compound; space group; functional; remark; highest optical phonon frequency at Γ [cm⁻¹]; expt.
tetragonal copper gallium tin telluride (CuGaSnTe4); I-4; MACE-MPA-0 (machine-learned potential); without LO-TO splitting; 183; -
trigonal titanium tin carbide (TiSn3C4); P3m1; r2SCAN; without LO-TO splitting; 724; -
rhombohedral copper indium sulfide (CuInS2); R3m; r2SCAN; without LO-TO splitting; 343; CuInS2 (I-42d): highest zone-centre phonon = 328 cm⁻¹ (infrared spectroscopy)
tetragonal cesium aluminum chloride (Cs2AlCl5); P4/mmm; PET-MAD-S 1.6 (machine-learned potential); without LO-TO splitting; 377; -